| Compound | Space group | System | Theory | Remark | Ionization energy [eV] | lab value |
|---|---|---|---|---|---|---|
| Y3Si2I | P-3m1 | (11-20) surface plane, 4.1 Å film | GGA-PBEsol | - | 3.75 | - |
| B3 MgO | - | (110) surface plane, 11.4 Å film | r²SCAN | - | 5.74 | MgO (Fm-3m): ionisation energy = 6.7 eV (MIES) |
| In2SeS | - | 2D sheet, under -1.2% of biaxial strain in its plane | GGA-PBEsol | doubtful | 6.27 | - |
| alpha-PbO2-type SnO2 | - | (001) surface plane, 5.2 Å film | DFT-LDA | - | 7.75 | SnO2 (rutile, P42/mnm): ionisation energy = 8.5 eV |
| CuPt-ordered In2PAs | - | (11-20) surface plane, 6.3 Å film | HSE06@PBE | - | 5.41 | - |
| In2AlSb3 | P3m1 | (11-20) surface plane, 6.7 Å film | DFT-LDA | - | 4.90 | - |
| Cd5S3SeTe | R3m | (11-20) surface plane, 4.2 Å film | GGA-PBEsol | - | 5.75 | - |
| ZrTiO4 | I-4m2 | (100) surface plane, 5.8 Å film | HSE | - | 7.67 | - |
| InGaSeTe | C2 | (100) surface plane, 4.2 Å film | HSE06@PBE | - | 5.69 | - |
| orthorhombic tridymite (SiO2) | C2221 | (110) surface plane, 13.1 Å film | GGA-PBEsol | - | 6.49 | SiO2 (amorphous): ionisation energy = 9.4 eV |
| InAlAsSb | R3m | (11-20) surface plane, 8.6 Å film | GGA-PBEsol | - | 4.94 | - |
| CdZnS2 | P3m1 | (11-20) surface plane, 5.9 Å film | PBE0@PBE | - | 7.22 | - |